Simulation summary

scheelite O4SrW; AM05; atomic volume: 15 A^3/atom
orthorhombic ClCrO (Pmmn), on the r2SCAN+U+rVV10 structure; G0W0 from HSE06 with spin-orbit coupling; theoretical Eg: 4.1 eV [lab value: band gap = 3.2 eV]
cubic CeRh3 (Pm-3m); LAK; atomic volume: 17 A^3/atom [lab value: volume = 16.28 Å³/atom (diffraction)]
rutile-type IrO2; MACE-MPA-0 (a learned potential that was trained on PBE), at its own relaxed structure and not DFT's; atomic volume: 11 A^3/atom [lab value: volume = 10.68 Å³/atom (diffraction)]
tetragonal SrC2 (I4/mmm); PBE0; a-axis length: 4.107 Å; lattice constant c: 6.788 Å [lab value: a = 4.11 Å]
monoclinic BiCdClO2 (P2_1/m); RPBE (remark: it relaxed far from the starting structure); heat of formation: -1.1 eV per atom
LaB4 (P4/mbm); hybrid DFT (HSE06); heat of formation: -0.6 eV per atom
cubic FeO (Fm-3m); RPBE; theoretical Eg: 0.0 eV